With r2SCANh, we obtain for monoclinic SrCdB2O5 (#15) (remark: without LO-TO splitting) a highest Γ-point phonon frequency of 1434 cm-1.
Calculations on CdAl2O4 (R-3) with r2SCAN0, of the electrons alone, at long wavelengths yield an optical refractive index of 1.647 and a n_max − n_min of 0.024.
With r2SCAN+rVV10, we obtain for monoclinic SbNS2F6(111) (#12) a surface energy of 0.20 J/m^2.
With r2SCAN, we obtain for Li2SeO4 (R-3) a G-modulus of 21 GPa and an elastic modulus (E) of 55 GPa.
Calculations on orthorhombic Mg2SnGeN4 (#31) with HSE06 yield a phonon thermal conductivity along a at room temperature from the BTE with HSE06 force constants of 61.08 W m⁻¹ K⁻¹, a HSE06-BTE κ_l ∥ b at room temperature of 43.55 W m⁻¹ K⁻¹, a lattice thermal conductivity along the c axis at room temperature (BTE, HSE06) of 55.80 W m⁻¹ K⁻¹, a phonon MFP at 50% of cumulative κ_L at room temperature from the HSE06 Boltzmann transport equation of 377.4 nm, an average isotopically pure lattice thermal conductivity at room temperature (BTE, HSE06) of 59.00 W m⁻¹ K⁻¹ and a proportion of heat-carrying phonon scattering due to 4-phonon interactions at room temperature (Peierls-Boltzmann equation, HSE06 hybrid functional) of 2.1 %.
Calculations on cubic Sc2O3 (#206) with r2SCAN (remark: without LO-TO splitting) yield a highest Γ-point phonon frequency of 667 cm-1. When it is measured, the highest zone-centre phonon is 669 cm⁻¹ (powder, Raman).
Calculations on InSiS3 (P-31m) with r2SCAN yield a magnetization M of 0.00 μB/atom.
With Pollmann-Büttner model on r2SCAN+rVV10, with the ions' screening, we obtain for orthorhombic Bi2Al4O9 (#55) a direct exciton binding energy including phonon screening of 0.1334 eV and an exciton radius for the direct transition with phonon screening of 5.3 Å.
Calculations on orthorhombic CaCoSi2(131) (#63) (non-spin-polarized) with r2SCAN yield a surface energy of 1.23 J/m^2.
With HSEsol, we obtain for tetragonal In2SnSe (#122) a magnetization M of 0.00 μB/atom.
With r2SCAN, we obtain for hexagonal Tl3TaO4 (#173) a density of 7.04 g cm⁻³ and an energy relative to competing phases of 54 meV atom⁻¹.
With HSE06, we obtain for tetragonal Y2Sc2Ga2O (#139) a magnetization M of 0.00 μB/atom.